Calculated properties

compound, space group, system, theory, result, measured
Rb2IBr, P4/mmm, on the lattice of Cs2IBr, PBE+D3, elastic stiffness constant C33 21.80 GPa; elastic stiffness constant C44 2.33 GPa, -
rhombohedral NaSbTe₂, R3̄m, -, DFT (r2SCAN), calculated Eg^dir 1.306 eV, "NaSbTe2 (alloy, Fm-3m): band gap 0.47 eV"
Ag5CuGe2, Pmm2, on the lattice of Ag5CuSn2, PW91, electronic density of states near the Fermi level (within about 0.2 eV) 0.300 states/eV per atom, -
trigonal Na₂CuCl₃, P3̄m1, -, PET-OMat-S (machine-learned potential), minimum optical phonon frequency ω_min at the Γ point (imaginary modes negative) -34.00 cm-1, -
monoclinic GaAl₅PAs₅, Cm, cell parameters taken from InAl₅PAs₅, DFT (r2SCAN), calculated VBM–CBM gap 1.79 eV, -
cubic Al₃BN₄, P4̄3m, "biaxially strained by +3.6% in the (001) plane, cell otherwise fixed", DFT (PBEsol), CBM effective mass 0.49 m_0, -
trigonal NiAl₂, P3̄m1, "uniaxial ε_[0001] = -2.4%, ε⊥ = 0", DFT (PBEsol), mean nearest-neighbor separation 2.426 Å; shortest Al–neighbor distance in the first coordination shell 2.426 Å; longest Al–neighbour distance in the first coordination sphere 2.426 Å, -
tetragonal Cd₄Sb₂O, I4/mmm, -, MACE-MPA-0 (machine-learned potential), formation energy per atom -0.24 eV atom⁻¹, -
Bi3Ta2N3O4, I-4m2, -, DFT (PBEsol), average volume per atom 13.6 Å³ per atom, -
tetragonal BaSnO₃, I4/m, -, rigid-ion Morse (force field), average volume per atom 16.7 Å³ per atom, BaSnO3 (Pm-3m): volume 13.87 Å³/atom (diffraction)
hexagonal NbTaN₂, P6̄m2, cell parameters taken from HfTaN₂, DFT (LDA), mean nearest-neighbor separation 2.205 Å; average Nb-site bond length (6 nearest neighbors) 2.213 Å, -
hexagonal GeSiO₄, P6₃, under 9 GPa pressure, rigid-ion Morse (force field), average volume per atom 15.2 Å³ per atom, -